{"formula": "TiAuGa", "sg": "F-43m", "xc": "r2SCAN-L", "hole mass (harmonic mean over directions) [m_e]": 0.938}
{"formula": "hcp aluminum", "sg": "P6_3/mmc", "case": "-0.8% uniaxial strain along [0001]", "xc": "r2SCAN meta-GGA", "remark": "without LO-TO splitting", "highest zone-center phonon frequency [cm⁻¹]": 348}
{"formula": "Li2RbCsBrCl3", "sg": "Cm", "xc": "PBEsol+D3(BJ)", "formation energy [eV per atom]": -2.2}
{"formula": "Hg4MgSe4Te", "sg": "I-4m2", "case": "+3.6% biaxial strain in the (001) plane", "xc": "vdW-DF2", "remark": "without LO-TO splitting", "highest zone-center phonon frequency [cm⁻¹]": 231}
{"formula": "InIrTiMg", "sg": "F-43m", "xc": "N12", "hole mass (harmonic mean over directions) [m_e]": 0.738, "shear modulus (Hill average) [GPa]": 49.18, "Young's modulus (Hill average) [GPa]": 132.1, "elastic constant C11 [GPa]": 168.1, "elastic constant C12 [GPa]": 125.8}
{"formula": "Y2Sc3AgSe8", "sg": "R3m", "xc": "r2SCAN meta-GGA", "computed band gap [eV]": 1.7}
{"formula": "WZrS2Te2", "sg": "P3m1", "case": "at 6 GPa", "xc": "DFT-LDA", "volume [Å³ per atom]": 20}
{"formula": "CdGa2Se4", "sg": "P-42m", "xc": "r2SCAN meta-GGA", "volume [Å³ per atom]": 26, "experiment": "CdGa2Se4 (I-4): volume = 25.28 Å³/atom (diffraction)"}
{"formula": "Hf3S5Te", "sg": "R3", "xc": "HSE06+D3", "highest zone-centre vibration of the computed cell [cm⁻¹]": 321.9}
{"formula": "CuIn3Sb2S2", "sg": "P-4m2", "xc": "r2SCAN meta-GGA", "formation energy [eV per atom]": -0.4}
{"formula": "Al3Sb2As", "sg": "Cm", "xc": "r2SCAN meta-GGA", "volume [Å³ per atom]": 27}
{"formula": "Sc3AsS2", "sg": "Immm", "xc": "HSE06 hybrid DFT", "elastic Debye temperature [K]": 498.2}
{"formula": "BiLi2NaBr6", "sg": "R3", "xc": "rSCAN", "computed band gap [eV]": 3.7}
{"formula": "GeSi5", "sg": "I-4m2", "xc": "r2SCAN meta-GGA", "volume [Å³ per atom]": 21}
{"formula": "Co3W", "sg": "I4/mmm", "xc": "PBEsol+SOC", "net magnetic moment [μB per atom]": 0.4}
{"formula": "Ga2STe2", "sg": "Imm2", "case": "at 6 GPa", "xc": "r2SCAN+D4", "computed smallest direct gap [eV]": 1.477}
{"formula": "Al3ZnHf3Si2", "sg": "P-62m", "xc": "DFT (PBEsol)", "volume [Å³ per atom]": 16}
{"formula": "GaPb2La3", "sg": "P-3m1", "xc": "mBEEF", "density of states within about 0.2 eV of the Fermi level [states/eV per atom]": 0.885}
{"formula": "CsPS2", "sg": "R-3m", "xc": "MACE-MPA-0 (machine-learned potential)", "formation energy [eV per atom]": -0.2}
{"formula": "PtMo2B2", "sg": "Immm", "xc": "MACE-MPA-0 (machine-learned potential)", "lowest optical phonon at the zone centre (negative if imaginary) [cm⁻¹]": 105.1}
{"formula": "gamma''-Ni3Nb", "sg": "I4/mmm", "xc": "MS0", "volume [Å³ per atom]": 12, "experiment": "volume = 12.14 Å³/atom (diffraction)"}
{"formula": "HfSrP2", "sg": "R-3m", "xc": "DFT (PBEsol)", "formation energy [eV per atom]": -1.2}
{"formula": "chalcopyrite copper gallium telluride", "sg": "I-42d", "xc": "BEEF-vdW", "lowest optical phonon at the zone centre (negative if imaginary) [cm⁻¹]": 52.37}
{"formula": "GaNi2Co", "sg": "P4/mmm", "case": "-3% uniaxial strain along [001], other dimensions held", "xc": "OFR2", "net magnetic moment [μB per atom]": 0.5}
{"formula": "CaC2N2Se2", "sg": "C2/c", "case": "+1.2% uniaxial strain along [010]", "xc": "r2SCAN0", "computed smallest direct gap [eV]": 5.160}
{"formula": "Bi4Se4Br3Cl", "sg": "Cm", "xc": "r2SCAN+D3(BJ)", "mean distance from the Bi site to its 6 nearest neighbours [Å]": 2.935}
{"formula": "Ti2GaN", "sg": "R-3m", "xc": "r2SCAN+rVV10", "formation energy [eV per atom]": -1.3}
{"formula": "MgTi2O4", "sg": "Fd-3m", "xc": "GFN1-xTB (tight binding)", "remark": "without LO-TO splitting", "highest zone-center phonon frequency [cm⁻¹]": 551}
{"formula": "stannic oxide", "sg": "C2/m", "xc": "r2SCAN meta-GGA", "lattice constant a [Å]": 5.925, "lattice constant b [Å]": 8.845, "lattice constant c [Å]": 5.579, "density [g/cm³]": 5.956, "mean distance to the nearest neighbour [Å]": 2.041, "β of the conventional cell [°]": 120.4, "experiment": "SnO2 (cassiterite, P42/mnm): density = 6.9 g/cm³ (specific gravity)"}
{"formula": "Mo3S3Se2Te", "sg": "P3m1", "xc": "r2SCAN+D3(BJ)", "computed band gap [eV]": 0.0}
{"formula": "TiAl2MgO6", "sg": "R3", "case": "-3.6% uniaxial strain along [0001], other dimensions held", "xc": "GW (G0W0@HSE06)", "computed smallest direct gap [eV]": 6.368}
{"formula": "AlPd2LaMg", "sg": "I-4m2", "xc": "DFT (PBEsol)", "volume [Å³ per atom]": 20}